compound  space group  system  observed  theory  volume [Å³/atom]
SrSnSeO6  P312  -  -  PET-OMat-S (machine-learned potential)  14.2
KRhS2  R-3m  -  -  DFT-PBEsol  19.4
Ag2GeSSe2  Imm2  -  -  DFT-PBEsol  23.7
SbNO  I212121  -  -  DFT-PBEsol  20.0
RbBr3  P-1  -  -  DFT-r2SCAN  42.4
In4PAs2Sb  P-4m2  -  -  WC  29.4
PN2F5  P1  at 1.5 gigapascals  -  HSE06+D3(BJ)  14.4
CuAg  Pmmn  -  -  r2SCAN-L  14.9
CaGa2Se4  Cccm  -  CaGa2Se4 (Fddd): volume = 25.00 Å³/atom (diffraction)  DFT-PBEsol  24.5
V5Ni  Cmmm  at 3 gigapascals  -  MEAM (force field)  13.0
Bi2AsSeS  C2/m  -  -  DFT-r2SCAN  27.7
SrSeO4  I41/a  -2.25% biaxial strain in the (001) plane  unstrained SrSeO4 (P21/c): volume = 14.52 Å³/atom (diffraction)  DFT-PBEsol  13.4
SrIn2I4  C2/m  -  -  r2SCAN+SOC  44.4
RbCsZn2P2  P-3m1  -  -  DFT-r2SCAN  27.2
Ca4Zn4SiGe3  Imm2  -  -  DFT-PBEsol  20.8
α-Ga4GeO8  C2/m  -  volume = 10.84 Å³/atom (diffraction)  DFT-r2SCAN  10.8
BaMg3La2  P4/mmm  -  -  WC  32.4
MgZr3Cu2NiAl2  Amm2  -  -  DFT-HSE06  16.9
Bi4Se4IBr2Cl  Cm  -  -  DFT (LDA)  30.6
Pd3Zn  Pmmm  -  -  DFT-r2SCAN  14.5
CuTaO3  R-3  -  -  MACE-MPA-0 (machine-learned potential)  12.1
La2AsTe  P4/mmm  -  -  WC  30.7
Na2AuCl  Fm-3m  -  -  rSCAN  22.6
CuHg2ScSe4  I-4  -  -  DFT-PBEsol  26.0